First-principles data

r²SCAN gives rhombohedral Bi$_2$MgK$_2$Rb$_2$ [R$\bar{3}$m] a formation energy from the elements of -0.48 eV per atom. r²SCAN+D3(BJ) predicts that trigonal Ta$_2$HfS$_2$Se$_4$ [P3m1] (+4.5% biaxial strain in the (0001) plane, other dimensions held) has a computed band gap E$_g$ of 0.00 eV. Experiment gives SnSb2Te4 (R-3m) at ambient pressure a volume of 31.94 Å³/atom (diffraction). rev-vdW-DF2 gives rhombohedral SnSb$_2$Te$_4$ [R$\bar{3}$m] (at 4.5 GPa) an average volume per atom of 29.8 Å3/atom. MACE-MPA-0 (machine-learned potential) predicts that MgCdMn2Te4 [R3m] (remark: not the ground state) has a formation energy from the elements of -0.42 eV per atom. In experiments on TaNaO3 (Pm-3m), the volume is 12.15 Å³/atom (diffraction). LDA gives cubic perovskite TaNaO$_3$ an average volume per atom of 11.9 Å3/atom. rev-vdW-DF2 gives tetragonal CHN [I4mm] (at 1 GPa) a computed E$_g$^dir of 6.272 eV. r²SCAN gives Hf4CoP [P4/mcc] (-2.25% uniaxial strain along [001]) (remark: doubtful) a total energy per atom referenced to zero strain of 5.745 meV per atom. MACE-MPA-0+D3(BJ) (machine-learned potential) gives rhombohedral GePTe$_3$ [R$\bar{3}$] (remark: without LO-TO splitting) a highest Γ-point phonon frequency of 262 cm^-1. SevenNet-l3i5 (machine-learned potential) predicts that orthorhombic In$_3$Ni$_5$ [Cmmm] (remark: without LO-TO splitting) has a highest Γ-point phonon frequency of 222 cm^-1. PET-OMat-S (machine-learned potential) gives hexagonal GaPt$_2$ [P6$_3$/mmc] (remark: without LO-TO splitting) a highest Γ-point phonon frequency of 211 cm^-1. HSE predicts that tetragonal Ni$_2$RuCdC [P4/mmm] (+4.5% uniaxial strain along [100]) has a DOS near E$_F$ (about ±0.2 eV) of 0.117 states/eV per atom, a total energy per atom referenced to zero strain of 17.12 meV per atom and a uniaxial stress (+ tensile, − compressive) of 9.912 GPa. TASK predicts that monoclinic RuO$_2$ [C2/m] has a DOS near E$_F$ (about ±0.2 eV) of 0.482 states/eV per atom. r²SCAN+rVV10 predicts that triclinic C$_4$H$_{12}$F$_4$O$_2$Te$_2$Pb$_2$ [P$\bar{1}$] (at 4.5 GPa) has a direction-averaged hole mass m$_h$ (harmonic mean) of 1.667 m_e. HSE06+D3 gives HfSn2Se6 [R-3] (-1% biaxial strain in the (0001) plane) a strain component in the direction normal to (0001) of 0.624 %. GGA-PBEsol gives rhombohedral TmCsS$_2$ [R$\bar{3}$m] (+1% biaxial strain in the (0001) plane) a maximum local spin moment of 1.641 Bohr magnetons and an average in-plane stress (tensile positive) of 0.756 GPa. Experiment gives C4Cl6Ge2O4Ru (P21/c) b = 10.025 Å (X-ray diffraction, on the paper's own axes). HSE06+D3 gives monoclinic C$_4$Cl$_6$Ge$_2$O$_4$Ru [P2$_1$/c] a lattice parameter a of 8.417 Å, a lattice constant b of 10.30 Å, a unit-cell parameter c of 11.71 Å, a D$_{calc}$ of 2.425 g cm⁻³, a mean nearest-neighbour (NN) spacing of 1.665 Å and a β (conventional cell) of 129.6 °. HSE gives YMnC2 [Cmcm] (spins up-up-down-down) (remark: doubtful: it includes the strain energy of another functional's geometry) an E − E(FM start) of 145.0 meV per Mn atom. r²SCAN+D3(BJ) gives trigonal Sn$_3$SSe$_3$Te$_2$ [P3m1] (P3m1 order with 0% unlike pairs) an average volume per atom of 27.7 Å3/atom. r²SCAN+D3(BJ) gives Hf2ZrSn2Te10 [P-3m1] a D$_{calc}$ of 6.856 g cm⁻³, a mean nearest-neighbour (NN) spacing of 2.910 Å, a lattice parameter a of 4.030 Å, a unit-cell parameter c of 33.78 Å and an average distance from the Te site to its 3 nearest neighbors of 2.910 Å. PBEsol+U predicts that cubic FeCaSrRaO$_6$ [F$\bar{4}$3m] has an average volume per atom of 13.6 Å3/atom. TM gives tetragonal In$_3$Au$_4$La [P4/mmm] an average volume per atom of 23.0 Å3/atom. r²SCAN gives Mg2Co3Ga [R-3m] a DOS near E$_F$ (about ±0.2 eV) of 0.330 states/eV per atom, an electron spin polarization in an energy window around E$_F$ of -22.13 %, a Hill shear modulus of 67.98 GPa, an E$_{VRH}$ of 170.8 GPa, a C11 of 225.2 GPa and a C12 of 77.42 GPa. r²SCAN predicts that hexagonal InTi$_4$C$_2$O [P$\bar{6}$m2] has an incompressibility of 175 GPa. HSE predicts that CaCo2O3 [Cmmm] (remark: doubtful: the run may have ended in a false, metastable or unconverged electronic or spin state) has a maximum local spin moment of 1.874 Bohr magnetons.